Simulation summary

According to HSE06 hybrid DFT, Vac_As× in In₃P₂As (Cm) (30-atom simulation cell) has a calculated largest energy gap near the Fermi level of 0.814 eV, a calculated ε(lowest unoccupied) − ε(highest occupied) of 0.249 eV and a largest atomic spin magnetic moment of 0.061 μB.
At the PW91 level, the (11-20) surface of Mg2Zn3S3Se2 (R3m) (3.9 Å film) shows an ionization potential (IP) of 6.18 eV.
According to r2SCAN meta-GGA, Bi_Se in cubic palladium diselenide (substituted fraction x = 1/16) (remark: doubtful: it includes the strain energy of another functional's geometry) has an energy of substitution of -0.15 eV.
At the DFT (PBEsol) level, Sn3PbS4 (Pm-3m) shows a heat of formation of -0.48 eV/atom.
According to RPBE+D3, a free-standing 2D crystal of ordered SnSe₀.₇₅S₁.₂₅ has a calculated energy band gap of 1.09 eV.
At the PBEsol0 level, Zn_Cu in delafossite LaCuO₂ (R-3m) (doped with 25% zinc) shows a cell spin magnetic moment of 1 μB and a largest atomic spin magnetic moment of 0.108 μB.
At the DFT (PBE) level, MgAl (R-3m) shows a cell length a of 3.031 Å, a c-axis length of 14.69 Å, a density of 2.186 g/cm3, a mean nearest-neighbour distance of 3.009 Å and a shortest interatomic distance d_min of 3.009 Å.
At the SevenNet-l3i5 (machine-learned potential) level, TiMoSi₂ (Pmn2₁) shows a heat of formation of -0.58 eV/atom.
At the PET-OMat-S (machine-learned potential) level, Nbᵢ× in NbSiC₂ (P6₃mc) (pure-element reservoirs, 32-atom supercell) shows a defect formation enthalpy ΔHf of 2.19 eV.
At the DFT (PBEsol) level, the (010) surface of LiAgCo2O4 (C2/m) (7.1 Å film) shows a mean nearest-neighbour distance of 1.908 Å, a slab thickness d between the centres of the outermost atoms of 6.287 Å and a shortest interatomic distance d_min of 1.792 Å.
At the DFT-LDA level, stishovite (SiO2) (P42/mnm) shows a heat of formation of -3.16 eV/atom. Experiment gives SiO2 (P42/mnm) a formation enthalpy of -874.4 kJ/mol (stishovite, 298 K).
At the PET-OMat-S (machine-learned potential) level, a (0001)-oriented surface of rhombohedral antimony (R-3m) (11.0 Å thin film) shows a γ_surf of 0.19 J m⁻².
According to HSE06@PBE, HfSnO₄ (P2₁/m) has a calculated energy band gap of 4.58 eV.
At the DFT (PBEsol) level, Mg3Ru2 (P4132) shows an atomic volume of 16.3 Å³ per atom. As measured, it has a volume of 16.68 Å³/atom (293 K, diffraction).
At the DFT (PBEsol) level, Vac_Sb× (site 2 of 6) in GaAl₅Sb₆ (Cm) (36-atom simulation cell) shows a calculated ε(lowest unoccupied) − ε(highest occupied) of 0.000 eV.
At the r2SCAN meta-GGA level, Vac_Cl× (site 1 of 2) in ordered KCl₀.₈I₀.₂ (C2/m) (30-atom simulation cell) (remark: doubtful) shows a cell spin magnetic moment of 1 μB.